As measured, MoO2 (P42/mnm) has a volume of 11.02 Å³/atom (diffraction). With PET-OMat-S (machine-learned potential), we obtain for tetragonal molybdenum(IV) oxide an atomic volume of 12.0 Å^3/atom. Calculations on the (100) facet of LaNiAgSi2 (space group No. 129) (4.2 Å thin film) with DFT (LDA) (remark: doubtful) yield an electronic DOS in a window of about ±0.2 eV centered on the Fermi energy of 0.519 states/eV per atom.